Calculated properties

CuAu-ordered GaAlAs2 (space group P-4m2)
functional: GGA-PBE
calculated band gap: 1.03 eV

Lu2 S3(0001) surface (space group R-3c, no. 167), 6.0 Å film
functional: HSE06@PBE
calculated band gap: 3.00 eV
experiment: bulk Lu2 S3 (R-3c): band gap 3.2 eV

ordered Hg0.25Zn0.75S(11-20) surface (space group P3m1, no. 156), 3.9 Å film
functional: HSE06@PBE
calculated band gap: 3.61 eV

K2 Te1 (space group Fm-3m, no. 225)
functional: HSEsol
calculated band gap: 2.83 eV